Calculations on LiCd2AlS4 (P-42m) with HSEsol yield a calculated smallest direct band-gap energy E_g,dir of 3.26 eV, a ρ_calc of 3.69 g/cc and a decomposition energy ΔE_d (compound minus competing phases) of 14 meV per atom. With r2SCAN+rVV10, we obtain for BePb2O3 (R32) a calculated monolayer E_g,dir − E_g of 0.21 eV, an isolated-layer ionization energy IE (work function if metallic) of 5.42 eV, a vacuum potential step across an isolated monolayer of 0.00 eV, a calculated bulk-to-monolayer band-gap widening of 1.04 eV and a net sheet magnetisation of a free-standing layer of 0 μB per nm². Calculations on manganese phosphorus triselenide (MnPSe3) (R-3) with r2SCAN+rVV10 yield a net magnetic moment μ of 0.00 μ_B/atom. As measured, VO(SO4) (phase not stated) has a formation enthalpy of -312.5 kcal/mol (298 K). With r2SCAN meta-GGA, we obtain for alpha-vanadium(IV) oxide sulfate (P4/n) a formation energy per atom of -1.91 eV atom⁻¹. Calculations on CrBeF5 (C2) with r2SCAN+U yield an atomic volume of 12.7 A^3/atom. With HSE06 hybrid DFT, we obtain for AlKTe2 (I4/mcm) a calculated VBM–CBM gap of 2.48 eV. With r2SCAN+U, we obtain for iron tetrafluoride (FeF4) (Fdd2) a decomposition energy ΔE_d (compound minus competing phases) of 37 meV per atom. Experimentally, BaH2 (orthorhombic, Pnma) has a density of 4.16 g/cm³ (298 K). Calculations on BaH2 (P63/mmc) with r2SCAN meta-GGA yield a ρ_calc of 4.52 g/cc, a decomposition energy ΔE_d (compound minus competing phases) of 20 meV per atom and an energy of cohesion of 2.85 eV atom⁻¹. With r2SCAN+rVV10, we obtain for 4H-germanium a net magnetic moment μ of 0.00 μ_B/atom. With HSE06 hybrid DFT, we obtain for 2H-TaLiS2 (P63/mmc) a calculated VBM–CBM gap of 1.15 eV. With r2SCAN+rVV10, we obtain for Rb3CsCl4 (R-3m) a ρ_calc of 3.01 g/cc, a decomposition energy ΔE_d (compound minus competing phases) of 16 meV per atom and an energy of cohesion of 3.35 eV atom⁻¹. With r2SCAN meta-GGA, we obtain for Cr5K4O10 (R-3m) an atomic volume of 11.8 A^3/atom. With HSE06 hybrid DFT, we obtain for sodium orthoborate (Na3BO3) (Pmmn) a calculated VBM–CBM gap of 4.49 eV. With r2SCAN meta-GGA, we obtain for Ba2Cu6S5 (P-4m2) a ρ_calc of 4.98 g/cc, an energy of cohesion of 4.03 eV atom⁻¹ and a N(E_F) of 0.054 per eV per atom. Calculations on Fe17La2 (R-3m) with r2SCAN meta-GGA yield a maximum local magnetic moment of 2.94 μB, a saturation magnetic polarisation J_s of 1.87 T, an abs((N_↑ − N_↓)/(N_↑ + N_↓)) at E_F of 54 % and an E(lowest non-FM order) − E(FM) of 147 meV per magnetic atom. Calculations on bismuth tellurochloride (BiTeCl) (P63mc) (orbitals: Bi Cl Te) with r2SCAN+D4 yield a monolayer CBM Te(p) fraction of 11 %. Calculations on BaBiAlS4 (P21/c) (compare: mixture) with DFT-LDA yield a DFT-LDA bandgap E_g of 1.69 eV. With r2SCAN meta-GGA, we obtain for Rh5Si3 (Pbam) a net magnetic moment μ of 0.00 μ_B/atom. Calculations on ZrCaTeO6 (Pna21) with r2SCAN meta-GGA yield an atomic volume of 12.8 A^3/atom. Calculations on Na3BF4I2 (I-42m) with DFT (PBE) yield a ρ_calc of 2.99 g/cc, a decomposition energy ΔE_d (compound minus competing phases) of 31 meV per atom and an energy of cohesion of 3.93 eV atom⁻¹. Calculations on TcRb2Br6 (Fm-3m) with r2SCAN+rVV10 yield a calculated smallest direct band-gap energy E_g,dir of 1.78 eV. Experiment gives MnO (Fm-3m) a density of 5.46 g/cm³ (298 K). With r2SCAN+U, we obtain for manganese(II) oxide (MnO) (Cmmm) a ρ_calc of 4.79 g/cc and a decomposition energy ΔE_d (compound minus competing phases) of 48 meV per atom. In experiments on Al2MgC2 (P-3m1), the volume is 11.49 Å³/atom (298 K, diffraction). Calculations on T2-Al2MgC2 (P-3m1) with HSE06 hybrid DFT yield an atomic volume of 11.3 A^3/atom. With r2SCAN meta-GGA, we obtain for BeZrN2 (Pnma) a ρ_calc of 5.69 g/cc and an energy of cohesion of 6.29 eV atom⁻¹.